Calculations on CaZnSi (P63/mmc) with r²SCAN+rVV10 yield a bulk modulus of 62 GPa.

Calculations on a $\mathrm{Br_{i}}$ center in Sc$_{3}$HfN$_{4}$ (No. 65) with r2SCAN meta-GGA (remark: with the framework broken) yield a binding energy E$_{b}$ of one inserted Br atom of -9.06 eV.

With r2SCAN meta-GGA, we obtain for the (210) surface of HgAl2S4 (Fd-3m) an E$_{surf}$ of 0.55 J/m².

Calculations on Ba7CaMn4Fe4O24 (R3m) with r2SCAN meta-GGA yield a ΔE$_{f}$ of -2.34 eV per atom.

With r2SCAN meta-GGA, we obtain for Rh$_{5}$Pt (No. 65) a mean atomic volume of 14.0 A^3/atom.

Calculations on LuInO$_{3}$ (No. 73) with HSE06 hybrid DFT yield a computed smallest direct gap of 3.60 eV, a computed E$_{gap}$ with SO coupling of 3.60 eV, a density of 8.27 g/cm³ and an energy relative to competing phases of 27 meV per atom. As measured, LuInO3 (P63cm) has a density of 8.3 g/cm³.

Calculations on Sr3Al2O6 (R3) with HSE06 hybrid DFT yield a computed smallest direct gap of 5.15 eV and a computed E$_{gap}$ with SO coupling of 5.06 eV. In the lab, Sr3Al2O6 (Pa-3) shows a band gap of 6.3 eV.

With HSEsol, we obtain for Bi$_{7}$Al$_{16}$AsSe$_{32}$ (No. 79) a computed energy gap of 2.83 eV.

With r2SCAN meta-GGA, we obtain for Mg$_{2}$SnGeP$_{4}$ (100) (No. 82) an E$_{surf}$ of 0.94 J/m².

With r2SCAN meta-GGA, we obtain for La3Cu3Zn (Cmcm) a net magnetic moment μ of 0.00 μB per atom.

With r2SCAN meta-GGA, we obtain for Ba$_{8}$Au$_{5}$ (No. 12) a mean atomic volume of 41.1 A^3/atom.

Calculations on orthorhombic PbO with r2SCAN meta-GGA yield an electron effective mass for density of states calculations of 0.88 m0, a valence-band DOS effective mass of 7.72 m0, an averaged hole mass from the r2SCAN meta-GGA of 3.47 m0, a minimum CB to CB+1 separation ΔE$_{min}$ around the CBM of 0.00 eV, a lightest principal electron mass of 0.25 m0 and an electron effective mass in the heaviest direction of 0.45 m0.

With r2SCAN meta-GGA, we obtain for La2RhSi (Amm2) a net magnetic moment μ of 0.00 μB per atom.

Calculations on Sc$_{2}$SnTe (No. 63) with r²SCAN+rVV10 yield a net magnetic moment μ of 0.00 μB per atom.

Calculations on V6SnAs (Pm-3) with r2SCAN meta-GGA yield a ΔE$_{f}$ of -0.30 eV per atom.

Calculations on La$_{2}$N (No. 166) with optB86b-vdW yield a density of 6.31 g/cm³, an energy relative to competing phases of 45 meV per atom and a DOS(E$_{F}$) of 1.14 per eV per atom.

With r2SCAN meta-GGA, we obtain for Co$_{6}$Si$_{2}$B (No. 189) a noncollinear (NCL) energy gain ΔE vs. the lowest collinear (CL) state of 0.0 meV per magnetic atom, a frozen-geometry noncollinear (NCL) energy gain of 4.4 meV per magnetic atom, a stabilisation energy of non-coplanar magnetic order with respect to the lowest-energy planar or collinear order of 0.0 meV per magnetic atom, an energy lowering from the trial's own spin structure to the most stable one found, whether collinear or non-collinear of 0.0 meV per magnetic atom, a resultant moment per magnetic site with spin orientations relaxed of 0.00 μB and a magnetization allowing for noncollinear spins of 0.00 T.

Calculations on a $\mathrm{Tl_{Bi}}$ center in Bi$_{12}$SnO$_{20}$ (No. 197) with r²SCAN, against HSE06's band edges yield an acceptor ionization energy of 1.69 eV and a distance of the deepest charge transition level from the closer band edge of 1.69 eV.

Calculations on Ta$_{3}$TeI$_{4}$Br$_{3}$ (No. 156) (non-spin-polarized) with HSE06+D3 yield a computed energy gap of 1.24 eV.

Calculations on W$_{16}$O (No. 115) (non-spin-polarized) with r2SCAN meta-GGA yield a density of 18.62 g/cm³, a cohesive energy of 7.63 eV per atom and a DOS(E$_{F}$) of 0.447 per eV per atom.

With r2SCAN meta-GGA, we obtain for InSn$_{2}$Br$_{5}$ (No. 140) a r2SCAN electronic dielectric constant of 5.51.

With r²SCAN+rVV10, we obtain for Y$_{4}$InN$_{3}$ (10$\bar{1}$2) (No. 194) an E$_{surf}$ of 1.61 J/m².

With r2SCAN meta-GGA, we obtain for Cd$_{2}$ZnTe$_{3}$ (No. 9) a shear elastic modulus of 17 GPa and a Young's modulus (Y) of 45 GPa.

Calculations on FeB-type YPt with r²SCAN+rVV10 yield a shear elastic modulus of 37 GPa and a Young's modulus (Y) of 101 GPa.

With r²SCAN+rVV10, we obtain for CaHI (P4/nmm) a mean atomic volume of 23.5 A^3/atom. When CaHI (P4/nmm) is measured, the volume is 24.70 Å³/atom (diffraction).

Calculations on PuPd$_{2}$Si$_{2}$ (103) (No. 139) with r2SCAN meta-GGA yield an E$_{surf}$ of 1.36 J/m².

Calculations on rhombohedral Al$_{4}$C$_{3}$ (0001) (No. 166) (atoms: as cut) with band alignment in G0W0 (on r²SCAN's bands) yield a quasiparticle ionisation energy (IE) from G_0W_0 of 4.47 eV and a G0W0 electron affinity of 2.07 eV.

With r²SCAN+rVV10, we obtain for ThTiO$_{4}$ (No. 141) a net magnetic moment μ of 0.00 μB per atom.

With r2SCAN meta-GGA, we obtain for Ti$_{4}$AlCO$_{2}$ (No. 194) a net magnetic moment μ of 0.00 μB per atom.

With G₀W₀@r²SCAN, we obtain for chalcopyrite MgSnAs$_{2}$ a bandgap calculated with G0W0 of 1.36 eV.

With r²SCAN+rVV10, we obtain for YAgTe$_{2}$ (No. 12) a mean atomic volume of 30.4 A^3/atom.

With r²SCAN+rVV10, we obtain for La4InTe3 (I4/mmm) a net magnetic moment μ of 0.00 μB per atom.